Q: What does r²SCAN+rVV10 give for CaEuP2 (P-62m) (remark: the magnetic order is undecided)?
A: The largest atomic moment is 6.71 μB, the magnetisation is 0.82 T, the size of the spin polarisation at Fermi level is 77 % and the lead of parallel spins over the best other order is 1 meV per magnetic atom.

Q: What does r²SCAN+U give for FeZrF6 (P-1)?
A: The largest atomic moment is 3.48 μB, the magnetisation is 0.00 T and the lead of parallel spins over the best other order is -1 meV per magnetic atom.

Q: What does r²SCAN give for B2 MnNi (Pm-3m)?
A: The largest atomic moment is 3.78 μB, the magnetisation is 2.25 T, the size of the spin polarisation at Fermi level is 40 % and the lead of parallel spins over the best other order is 139 meV per magnetic atom.

Q: What does r²SCAN+U give for orthorhombic Cs3NiCl5 (Cmcm)?
A: The largest atomic moment is 1.67 μB, the magnetisation is 0.00 T and the lead of parallel spins over the best other order is -3 meV per magnetic atom.

Task: estimate the r²SCAN result for Sc4OsC4 (Pmmm).
Answer: largest atomic moment 0.16 μB, magnetisation 0.10 T, size of the spin polarisation at Fermi level 17 % and lead of parallel spins over the best other order 18 meV per magnetic atom

Task: estimate the r²SCAN+rVV10 result for tetragonal ReClF3 (P4/nmm).
Answer: largest atomic moment 1.30 μB, magnetisation 0.00 T and lead of parallel spins over the best other order -142 meV per magnetic atom

Task: estimate the r²SCAN+U result for triclinic Li3Co2O5 (P-1).
Answer: largest atomic moment 0.97 μB, magnetisation 0.15 T and lead of parallel spins over the best other order 6 meV per magnetic atom

Task: estimate the r²SCAN+U result for monoclinic Cr2VO6 (Cm).
Answer: largest atomic moment 2.14 μB, magnetisation 0.67 T, size of the spin polarisation at Fermi level 100 % and lead of parallel spins over the best other order 8 meV per magnetic atom

Task: estimate the r²SCAN+rVV10 result for KFeO2 (I-42d).
Answer: largest atomic moment 3.49 μB, magnetisation 0.00 T and lead of parallel spins over the best other order -443 meV per magnetic atom
Experiment gives KFeO2 (Pbca) an ordered moment of 3.91 μB (for Fe, neutron powder diffraction).

Q: What does r²SCAN give for ThMnPdSi2 (P42/mmc) (remark: the magnetic order is undecided)?
A: The largest atomic moment is 3.43 μB, the magnetisation is 0.00 T, the size of the spin polarisation at Fermi level is 0.0 % and the lead of parallel spins over the best other order is -3.4 meV per magnetic atom.

Task: estimate the r²SCAN+rVV10 result for tetragonal TiVF6 (P4/mcc) (remark: the magnetic order is undecided).
Answer: largest atomic moment 1.78 μB, magnetisation 0.31 T, size of the spin polarisation at Fermi level 100 % and lead of parallel spins over the best other order 3 meV per magnetic atom

Q: What does r²SCAN+U give for orthorhombic CoWCl5 (Cmme)?
A: The largest atomic moment is 2.58 μB and the magnetisation is 0.00 T.

Q: What does r²SCAN+rVV10 give for CoSn(BO3)2 (R-3) (remark: the magnetic order is undecided)?
A: The largest atomic moment is 2.61 μB, the magnetisation is 0.37 T and the lead of parallel spins over the best other order is 0.0 meV per magnetic atom.
In the lab, it shows a saturation moment per atom of 0.213 μB (powder, in a saturating field, 1.8 K, saturation magnetization in fields up to 14 T).

Task: estimate the r²SCAN result for tetragonal LaTiGe (P4/nmm).
Answer: largest atomic moment 0.89 μB, magnetisation 0.00 T, size of the spin polarisation at Fermi level 0.0 % and lead of parallel spins over the best other order -30 meV per magnetic atom

Q: What does PBEsol give for triclinic MnVO3F3 (P1)?
A: The largest atomic moment is 2.08 μB, the magnetisation is 0.00 T and the lead of parallel spins over the best other order is -54 meV per magnetic atom.

Q: What does r²SCAN+U give for Magnéli phase V5O9?
A: The largest atomic moment is 1.39 μB, the magnetisation is 0.58 T and the lead of parallel spins over the best other order is 7 meV per magnetic atom.